Computed values

rhombohedral carbon in R-3m, two-dimensional (2D) nanosheet, 2 layers
functional: r²SCAN
workfunction: 4.32 eV
experiment: C (graphene, P63/mmc): work function = 4.39 eV (monolayer, threshold X-PEEM)

Mn3Pt in P63/mmc, (0001) surface, 7.9 Å film
functional: r²SCAN
remark: doubtful
workfunction: 5.30 eV